Calculated properties

Within vdW-DF-cx, 2H-WTe2 (P63/mmc) (on the lattice of ReTe2) is found to have a calculated bandgap of 0.25 eV. In experiments on WTe2 (1T' monolayer, Pmn21), the band gap is 0.06 eV (monolayer, film, ARPES).
Within HSE06 hybrid DFT, trigonal PdAuSb2 (P-3m1) (P = 2 GPa) is found to have a calculated bandgap of 0.00 eV.
V2CrRh9 (P4/mmm) (on the lattice of V2CrCo9) was studied in DFT (PBEsol), where its calculated bandgap equals 0.00 eV.
Within TASK, trigonal SnVMoS6 (P3m1) (P = 3 GPa) is found to have a calculated bandgap of 0.00 eV.
Within LAK, Cr2GaC MAX phase (P63/mmc) (+3% uniaxial strain along [0001]) is found to have a calculated bandgap of 0.00 eV. In the lab, unstrained Cr2GaC (Cr2AlC type, P63/mmc) shows a band gap of 0 eV (a metal, no gap).
Within HSE06+D3(BJ), trigonal Ti4ZrSe10 (P-3m1) (remark: doubtful) is found to have a calculated bandgap of 0.25 eV.
Within DFT-LDA, tetragonal Ca3Ag2Ga (P4/mmm) (-1% (100) biaxial strain) is found to have a calculated bandgap of 0.00 eV.
Sr4Ti3O10 (I4/mmm) (at 3 GPa) was studied in HSE06 hybrid DFT, where its calculated bandgap equals 3.32 eV. In experiments on Sr4Ti3O10 (I4/mmm), the band gap is 3.39 eV (film, 49.3 nm, in the basal plane, ellipsometry and reflectivity).
Within DFT-LDA, cubic Ti6Al2O (Fm-3m) is found to have a calculated bandgap of 0.00 eV.
TaMo2Se2Te4 (P3m1) was studied in HSE12s, where its calculated bandgap equals 0.00 eV.
orthorhombic Mn5Ni6Al (Immm) was studied in HSE03, where its calculated bandgap equals 0.00 eV.
Within r²SCAN+D3(BJ), triclinic NbS3 is found to have a calculated bandgap of 0.49 eV. In the lab, it shows a band gap of 1.0 eV (photoconduction edge).